{"formula": "Ni2RhIr2", "sg": "C2/m", "xc": "r2SCAN+rVV10", "shear modulus [GPa]": 152, "Young's modulus [GPa]": 388}
{"formula": "Li2ThP2", "sg": "P-3m1", "xc": "r2SCAN+rVV10", "shear modulus [GPa]": 43, "Young's modulus [GPa]": 105}
{"formula": "HfGeBr4Cl2", "sg": "P1", "xc": "r²SCAN", "shear modulus [GPa]": 5, "Young's modulus [GPa]": 12}
{"formula": "Ti2V3C5", "sg": "R-3m", "xc": "r²SCAN", "shear modulus [GPa]": 220, "Young's modulus [GPa]": 530}
{"formula": "La3Sn", "sg": "Pm-3m", "xc": "r2SCAN+rVV10", "shear modulus [GPa]": 26, "Young's modulus [GPa]": 65}
{"formula": "B4As3P", "sg": "I-42m", "xc": "r²SCAN", "shear modulus [GPa]": 145, "Young's modulus [GPa]": 328}
{"formula": "HgZn2Te2I2", "sg": "P-4m2", "xc": "r2SCAN+rVV10", "shear modulus [GPa]": 12, "Young's modulus [GPa]": 31}
{"formula": "C2ON2", "sg": "Pbcn", "xc": "r²SCAN", "shear modulus [GPa]": 261, "Young's modulus [GPa]": 582}
{"formula": "V4ReSi3", "sg": "I4/mcm", "xc": "r²SCAN", "shear modulus [GPa]": 117, "Young's modulus [GPa]": 300}
{"formula": "Na4Al4Si19", "sg": "I-43m", "xc": "r²SCAN", "shear modulus [GPa]": 40, "Young's modulus [GPa]": 103}
{"formula": "Ag2SiS3", "sg": "Cmc21", "xc": "r²SCAN", "shear modulus [GPa]": 15, "Young's modulus [GPa]": 41}
{"formula": "Na2Mg3F8", "sg": "C2/m", "xc": "r2SCAN+rVV10", "shear modulus [GPa]": 26, "Young's modulus [GPa]": 67}
{"formula": "VCr3Si", "sg": "R3m", "xc": "r²SCAN", "shear modulus [GPa]": 137, "Young's modulus [GPa]": 317}
{"formula": "Ba3CaCe4P8", "sg": "R-3m", "xc": "r²SCAN", "shear modulus [GPa]": 36, "Young's modulus [GPa]": 90}
{"formula": "MgFe3Al2Si2N8", "sg": "P-4", "xc": "r²SCAN", "shear modulus [GPa]": 99, "Young's modulus [GPa]": 253}
{"formula": "InAsSe3", "sg": "Pnma", "xc": "r2SCAN+rVV10", "shear modulus [GPa]": 12, "Young's modulus [GPa]": 32}
{"formula": "RuIr3In4", "sg": "Im-3m", "xc": "r2SCAN+rVV10", "shear modulus [GPa]": 84, "Young's modulus [GPa]": 222}
{"formula": "Pa2Sn5Ge", "sg": "P4/mmm", "xc": "r²SCAN", "shear modulus [GPa]": 39, "Young's modulus [GPa]": 101}
{"formula": "GeRe2O6", "sg": "P-31m", "xc": "r²SCAN", "shear modulus [GPa]": 171, "Young's modulus [GPa]": 431}
{"formula": "LaAg8In4", "sg": "I4/mcm", "xc": "r²SCAN", "shear modulus [GPa]": 13, "Young's modulus [GPa]": 36}
{"formula": "Ru3OsGa4Al4", "sg": "C2", "xc": "r²SCAN", "shear modulus [GPa]": 113, "Young's modulus [GPa]": 283}
{"formula": "PtGeTe", "sg": "Pca21", "xc": "r2SCAN+rVV10", "shear modulus [GPa]": 74, "Young's modulus [GPa]": 186}
{"formula": "Zr3N2", "sg": "Pnma", "xc": "r²SCAN", "shear modulus [GPa]": 102, "Young's modulus [GPa]": 260}
{"formula": "BN", "sg": "P63/mmc", "xc": "r²SCAN", "shear modulus [GPa]": 90, "Young's modulus [GPa]": 219, "observed": "Young's modulus 84 GPa (h-BN, ceramic, 298 K); BN (zincblende, F-43m): shear modulus 410 GPa (ceramic, resonance ultrasound spectroscopy with micromechanics correction)"}
{"formula": "Cu2O3", "sg": "Fdd2", "xc": "r2SCAN+U", "shear modulus [GPa]": 54, "Young's modulus [GPa]": 141}
{"formula": "MgMn(BO3)2", "sg": "R-3", "xc": "r2SCAN+U", "shear modulus [GPa]": 102, "Young's modulus [GPa]": 253}
{"formula": "NaAgI2", "sg": "R-3m", "xc": "r²SCAN", "shear modulus [GPa]": 9, "Young's modulus [GPa]": 25}
{"formula": "BaOs4Si4", "sg": "I4/m", "xc": "r²SCAN", "shear modulus [GPa]": 76, "Young's modulus [GPa]": 200}
{"formula": "Cd4SnGe2SiAs8", "sg": "P-4", "xc": "r2SCAN+rVV10", "shear modulus [GPa]": 30, "Young's modulus [GPa]": 77}
{"formula": "AgBiHg2Ti4O12", "sg": "Immm", "xc": "r2SCAN+rVV10", "shear modulus [GPa]": 83, "Young's modulus [GPa]": 221}
{"formula": "Mg7Cd3Se2S8", "sg": "P3m1", "xc": "r²SCAN", "shear modulus [GPa]": 19, "Young's modulus [GPa]": 50}
{"formula": "SrMg3Ag2", "sg": "P6/mmm", "xc": "r²SCAN", "shear modulus [GPa]": 21, "Young's modulus [GPa]": 54}